epsilon carbide (Fe3C) / DFT (r2SCAN) / volume: 10 Å³/atom [measured: Fe3C (Pnma): volume = 9.67 Å³/atom (140 K, diffraction)]
Al8Ga7BAs8P8 in P1, triclinic / r²SCANh / volume: 21 Å³/atom
TaZr5N6 in C2/m, monoclinic / DFT (r2SCAN) / volume: 12 Å³/atom
In15TaAs16 in I-43m, cubic / r²SCAN+rVV10 / volume: 28 Å³/atom